Computed values

MGGAC gives monoclinic AuBi3O6 (space group P2/m) a calculated minimum direct band gap of 1.573 eV. r²SCAN gives cubic ZrO2 an isotropic Poisson ratio (VRH) of 0.304, a longitudinal sound velocity v_l (polycrystalline) of 8.141 km/s, a transverse acoustic velocity v_T in polycrystalline form of 4.318 km/s and a Debye temperature from elastic constants of 646.3 K. Experimentally, it has a Poisson's ratio of 0.32 (cubic). Experimentally, ZrO2 (phase not stated) has a longitudinal speed of sound of 7020 m/s (ceramic, sample density 5.70 g/cm3) and a transverse speed of sound of 3660 m/s (ceramic, sample density 5.70 g/cm3). MACE-MPA-0 (machine-learned potential) predicts that GeSn3S7Se (space group R3m) has a bulk modulus K of 45 GPa. PBE0 gives monoclinic Ag2ZnSnSTe3 (space group Cm) (+2% biaxial strain in the (001) plane, other dimensions held) a calculated minimum direct band gap of 0.990 eV. r²SCAN+SOC predicts that orthorhombic TaNbNi2Si2 (space group Pmn21) has a DOS within ~0.4 eV of E_F of 0.565 states/eV per atom. r²SCAN predicts that CaPdP (space group P63/mmc) has a unit-cell edge length a of 4.061 Å, a cell parameter along the c axis of 8.384 Å, a mass per unit volume of 4.922 g cm⁻³, a mean nearest-neighbor separation of 2.611 Å, a shortest center-to-vertex distance in the Ca coordination polyhedron of 3.145 Å and a maximum first-shell bond length around calcium of 3.145 Å. PET-OMat-S (machine-learned potential) gives scheelite-type CaMoO4 (space group I41/a) (at 6 GPa) a V/N of 12.5 A^3/atom. When CaMoO4 (I41/a) at ambient pressure is measured, the volume is 12.98 Å³/atom (diffraction). r²SCAN predicts that orthorhombic Na2FeBr4 (space group Cmmm) (spins parallel) has a max. atomic spin moment m_s of 3.508 μB. HSEsol gives orthorhombic Zr3CuN (space group Cmcm) a calculated band gap of 0.00 eV. r²SCAN+SOC predicts that rhombohedral Cu3AuSn6 (space group R-3m) has a DOS within ~0.2 eV of E_F of 0.388 states/eV per atom. GGA-PBEsol gives rhombohedral YNiCuZn (space group R3m) (+2% uniaxial strain along [11-20]) a V/N of 16.5 A^3/atom. GGA-PBEsol gives monoclinic Cd3ZnSe3Te (space group Pm) a hole effective mass (harmonic mean over directions) of 0.177 m0. r²SCAN+D4 gives rhombohedral La2Te2S (space group R-3m) (-1.5% biaxial strain in the (0001) plane) a V/N of 35.2 A^3/atom. GAM gives monoclinic PbSn4Se5 (space group C2/m) (remark: doubtful: the gap is so narrow that the bands may be crossed or inverted) a calculated minimum direct band gap of 0.125 eV. GGA-PBEsol predicts that rhombohedral Fe3Ni5 (space group R-3m) (+0.8% biaxial strain in the (0001) plane) has a (0001) out-of-plane strain of -0.422 %. GGA-PBEsol gives VTiTaGe3 (space group Imm2) (at 10 GPa) a V/N of 15.6 A^3/atom.